Calculated properties

crystal	symmetry	case	method	remark	enthalpy of formation [eV/atom]	measured
hexagonal CIn2SV	P-6m2	-	SevenNet-0 (machine-learned potential)	-	0.3	-
triclinic AuIn2Sb2	P-1	-	r2SCAN+D3(BJ)	doubtful: it includes the strain energy of another functional's geometry	0.0	-
trigonal In4NSb3	P3m1	-	SCAN	doubtful: it includes the strain energy of another functional's geometry	0.1	-
cubic palladium monosilicide	F-43m	-	DFT-LDA	-	0.0	PdSi (Pnma): formation enthalpy -54 kJ/mol
monoclinic AsBr4Cu	C2/m	-	MACE-MPA-0+D3(BJ) (machine-learned potential)	-	-0.6	-
DyTiFe5Co6	Imm2	-	GGA-PBE	-	-0.1	-
Ce2YScO6	P3m1	-	GGA-PBEsol	-	-3.4	-
tetragonal GaN3ScY	I4mm	-	GGA-PBE	-	-1.1	-
orthorhombic CdGeO4Zn	Imma	-	GGA-PBEsol	-	-1.5	-
rhombohedral Hg2SSe	R-3m	-	r²SCAN	-	-0.1	-
beta-Si3N4	P63/m	started as P63/m	GGA-PBE	-	-1.2	formation enthalpy -828 kJ/mol, or -1.226 eV/atom (powder, 298.15 K, fluorine combustion calorimetry)
hexagonal Ga2Mo	P6_3/mmc	-	r²SCAN	-	0.3	-
tetragonal AgAuCa2Sb4	P-4m2	-	PET-OMat-S (machine-learned potential)	-	-0.5	-
tetragonal AlCs2I6Li	P4/mmm	-	PET-MAD-S 1.6 (machine-learned potential)	-	-1.4	-
orthorhombic Al4TiW	Amm2	-	PET-MAD-S 1.6 (machine-learned potential)	-	-0.3	-
CdZnSe2	P3m1	-	GGA-PBEsol	-	-0.6	-
monoclinic ReS2Se2W	Pm	-	PBE+D3(BJ)	-	-0.5	-
monoclinic F14Hf2MnTl2	C2/m	-	PBE+U	-	-3.3	-
cubic CoPt	Pm-3m	-	GGA-PBE	-	0.1	CoPt (P4/mmm): formation enthalpy -26.8 kJ/mol (ordered)
MoZr2N3	P-3m1	-	GGA-PBE	-	-1.2	-
hexagonal Mn2SeTe	P-6m2	-	GGA-PBEsol	doubtful: it includes the strain energy of another functional's geometry	-0.2	-
orthorhombic Si4TaZr	Amm2	-	GGA-PBE	doubtful: it includes the strain energy of another functional's geometry	-0.5	-
monoclinic LuO7ScSi2	C2/c	C2 order with 33% unlike pairs	SevenNet-0 (machine-learned potential)	-	-3.3	-
triclinic Li2NiO8W2	P-1	-	PBE+U	-	-2.2	-
tetragonal MoN2V	P4/mmm	-	MACE-MPA-0 (machine-learned potential)	-	-0.6	-
cubic Ba2O6SnZr	Fm-3m	-	GGA-PBE	-	-2.8	-
hexagonal lanthanum dialuminide	P6/mmm	-	r²SCAN	-	-0.5	LaAl2 (cubic, Fd-3m): formation enthalpy -151 kJ/mol (298 K)
Ca2PbSnO6	Pmm2	-	GGA-PBEsol	doubtful: it includes the strain energy of another functional's geometry	-1.9	-
monoclinic Hf2O8PbSi	Pm	-	r²SCAN	-	-2.8	-
orthorhombic Si8TaTi2V	C222	-	rev-vdW-DF2	-	-0.5	-
tetragonal AgAl2Co	P4/mmm	-	GGA-PBE	-	-0.3	-
Pb2CGe	P3m1	-	vdW-DF	-	0.9	-